Calculations on TaV (space group Pm-3m) with PBEsol yield an atomic volume of 15.4 A^3/atom.
Calculations on AlCuPt (space group Imm2) (lattice fixed to that of NiCuAl) with LDA yield an electronic density of states near the Fermi level (within about 0.2 eV) of 0.241 states/eV per atom and a mean magnitude of the group velocity on the Fermi surface of 9.650 10⁵ m/s.
Calculations on Mg2O6SiTi (space group R3) with HSEsol (remark: doubtful: it includes the strain energy of another functional's geometry) yield an enthalpy of mixing ΔH_mix from the R-3 end members MgTiO3 and MgSiO3 of 30.43 meV atom⁻¹.
Calculations on CoRuSi (space group F-43m) with r2SCAN yield a net spin moment of 0.77 μB/atom.
With PBEsol, we obtain for AlIn2N4Sc (space group I-4m2) (remark: doubtful) an electron band mass of 0.16 mₑ.
Calculations on zinc silicon nitride (ZnSiN2) (space group R3m) ((0001) in-plane biaxial strain of -0.75%) with PBEsol+D3(BJ) yield an electron band mass of 0.23 mₑ.
Calculations on SSn3Te2 (space group P-3m1) with PET-OMAD-S (machine-learned potential) yield a C44 of 44.64 GPa, a νH of 0.296, a longitudinal sound velocity vl (polycrystalline) of 3.560 km s⁻¹, a transverse sound velocity vt of the polycrystalline aggregate of 1.917 km s⁻¹ and a Debye temperature from elastic constants of 209.0 K.
Calculations on rock-salt lead monoselenide (space group Fm-3m) with PBEsol yield a νH of 0.263, a longitudinal sound velocity vl (polycrystalline) of 3.362 km s⁻¹, a transverse sound velocity vt of the polycrystalline aggregate of 1.907 km s⁻¹ and a Debye temperature from elastic constants of 206.9 K. In experiments on it, the Poisson's ratio is 0.291 (isotropic average of measured elastic constants), the longitudinal speed of sound is 3220 m/s (NaCl type), the transverse speed of sound is 1750 m/s (300 K, ultrasonic pulse-echo) and the Debye temperature is 138 K (cubic, single crystal).